Simulation summary

Ga4SbAs3 (R3m) by PBE -> average volume per atom 25.3 Å³/atom
FePdNi (No. 44) by MACE-MPA-0 (machine-learned potential) -> average volume per atom 13.0 Å³/atom
Ca3Re2CoO9 (No. 63) by PBE+U -> average volume per atom 12.4 Å³/atom
rock-salt ScS by LDA -> average volume per atom 16.7 Å³/atom [observed: volume = 17.23 Å³/atom (diffraction)]
ordered Ga0.75Al0.25P0.5As0.5 (No. 25), uniaxial [001] strain of -1% by PBE -> average volume per atom 22.1 Å³/atom
MnZnS2 (Cm) by MACE-MPA-0 (machine-learned potential) -> average volume per atom 21.0 Å³/atom
RuCo2PtAl4 (No. 65), biaxially strained by -1% in the (001) plane by SevenNet-0 (machine-learned potential) -> average volume per atom 12.8 Å³/atom
CdAl2O4 (No. 74) by SevenNet-l3i5 (machine-learned potential) -> average volume per atom 11.0 Å³/atom
ordered Sn0.2Ge0.8Se0.2Te0.8 (No. 8), biaxially strained by -2% in the (100) plane by r2SCAN+rVV10 -> average volume per atom 26.8 Å³/atom
InP (No. 194) by PBEsol -> average volume per atom 20.7 Å³/atom [observed: InP (F-43m): volume = 25.41 Å³/atom (diffraction)]
ordered Na0.5Li0.5YTe2 (No. 8) by SevenNet-l3i5 (machine-learned potential) -> average volume per atom 30.7 Å³/atom
ordered W0.5Mo0.5P1.5As0.5 (No. 8) by BLYP -> average volume per atom 16.5 Å³/atom
GdCo2Ni2B (No. 35) by PBE+U -> average volume per atom 12.5 Å³/atom
Pb5SnSe6 (P2/m), +0.8% biaxial strain in the (010) plane by PBE -> average volume per atom 30.0 Å³/atom
GeZnO2 (No. 156) by PBE (remark: doubtful) -> average volume per atom 15.9 Å³/atom
TiCoCu2Al8 (No. 89) by PBEsol -> average volume per atom 15.0 Å³/atom
Li2ClF (P4/mmm) by AM05 -> average volume per atom 13.0 Å³/atom
wurtzite CuCl (No. 186) by PBE -> average volume per atom 20.4 Å³/atom [observed: volume = 21.25 Å³/atom (diffraction)]
CoSbO3 (P4mm), +1.6% biaxial strain in the (001) plane by rev-vdW-DF2 -> average volume per atom 12.8 Å³/atom
TiGeO4 (P-421m) by PBE -> average volume per atom 10.3 Å³/atom
VNbN2 (No. 156), at 10 GPa by PBEsol -> average volume per atom 10.8 Å³/atom
ordered Ge1.5Si1.5N4 (No. 5), biaxially strained by +1.2% in the (010) plane by PBE -> average volume per atom 10.8 Å³/atom
ordered Ge0.25Si0.75O2 (No. 5), biaxially strained by -2.4% in the (001) plane by rigid-ion Morse (force field) -> average volume per atom 13.7 Å³/atom
Al3P2As (Imm2), +1% uniaxial strain along [001] by GFN1-xTB (tight binding) -> average volume per atom 21.5 Å³/atom
ordered SrPd2AsSb0.5P0.5 (No. 99), biaxially strained by +0.8% in the (100) plane by PET-MAD-S 1.6 (machine-learned potential) -> average volume per atom 20.5 Å³/atom
B2PN (No. 115) by r2SCAN -> average volume per atom 8.7 Å³/atom
PbIn9 (No. 5) by MACE-MPA-0 (machine-learned potential) -> average volume per atom 27.9 Å³/atom
LiAu2PbSn2 (R3m) by LDA -> average volume per atom 23.2 Å³/atom
GaB4P5 (Cm) by PBEsol -> average volume per atom 13.0 Å³/atom
CrMoN2 (No. 164), biaxially strained by +1.2% in the (0001) plane by PBE (remark: doubtful) -> average volume per atom 9.3 Å³/atom
t-Se, at 2 GPa by r2SCAN+D3(BJ) -> average volume per atom 24.4 Å³/atom [observed: Se (P3221) at ambient pressure: volume = 27.10 Å³/atom (diffraction)]
ThOTe (P4/nmm) by SevenNet-l3i5 (machine-learned potential) -> average volume per atom 22.0 Å³/atom [observed: volume = 21.47 Å³/atom (diffraction)]